Crystal  Symmetry  Case  Functional  Remark  Result  expt.
ThNF  No. 166  -  HSE06  -  a 3.997 angstrom; unit cell dimension c 20.31 angstrom; D_calc 9.400 g cm⁻³; mean distance to the closest neighbouring atom 2.434 angstrom; minimum first-shell coordination distance d_min of F 2.610 angstrom; maximum first-shell F–neighbour separation r_max 2.912 angstrom  a = 4.009, c = 20.239 Å
CsLaO2  R-3m  -  r²SCAN  -  a 3.768 angstrom; unit cell dimension c 20.71 angstrom; D_calc 5.943 g cm⁻³; mean distance to the closest neighbouring atom 2.642 angstrom  -
GaBN2  No. 115  -  HSE06+BSE  -  index of refraction n at a wavelength of 589 nm accounting for electron-hole attraction 2.290  -
AlNiCu2  Pmm2  -  LDA  -  calculated VBM–CBM gap 0.00 eV  -
MgMoN2  No. 194  -  mTASK  -  calculated lowest direct band-gap energy E_dir 2.022 eV  -
CaIn2As2  No. 166  -  PBEsol  without LO-TO splitting  highest Γ-point phonon frequency 207 cm^-1  -
MgTiF6  No. 225  -  TM  doubtful  electron band mass 5.77 m₀  -
SrMgAgSi2  No. 119  -  r²SCAN  -  mean density of states in a window of roughly ±0.2 eV centred on EF 0.208 states/eV per atom; direction-averaged ωp 4.300 eV; basal-plane Drude plasma energy ħω_p 4.432 eV; c-axis Drude plasma frequency 4.023 eV; product of resistivity and electron mean free path, averaged over directions 22.82 10⁻¹⁶ Ω m²; in-plane ρ0 × λ (⊥ c) 22.42 10⁻¹⁶ Ω m²  -
Mg2In  I4/mmm  -  PET-MAD-S 1.6 (machine-learned potential)  without LO-TO splitting  highest Γ-point phonon frequency 222 cm^-1  -
L10 NiFe  No. 123  (110)-plane biaxial strain: +0.5%  EAM (force field)  -  lowest zone-centre optic mode frequency (negative when imaginary) 349.7 cm^-1  -
Rb2PdCl4  No. 123  -  HSE06  -  calculated lowest direct band-gap energy E_dir 3.322 eV  -
AlNbO4  F-43m  -  PBE0-1/3  -  lowest zone-centre optic mode frequency (negative when imaginary) 54.34 cm^-1  -
ordered PbSe0.25S0.5Te0.25  No. 12  -  HSEsol  -  calculated VBM–CBM gap 0.71 eV  -
LaIr3Zn2  No. 191  -  BEEF-vdW  -  atomic volume 18.0 Å^3/atom  -
GaSb  No. 166  -  r²SCAN  -  a 4.344 angstrom; unit cell dimension c 21.34 angstrom; D_calc 5.468 g cm⁻³; mean distance to the closest neighbouring atom 2.566 angstrom; minimum first-shell coordination distance d_min of Ga 2.464 angstrom; maximum first-shell Ga–neighbour separation r_max 2.668 angstrom  GaSb (F-43m): density = 5.62 g/cm³ (298 K)
AlAsO4  No. 63  -  r²SCAN  without LO-TO splitting  highest Γ-point phonon frequency 951 cm^-1  -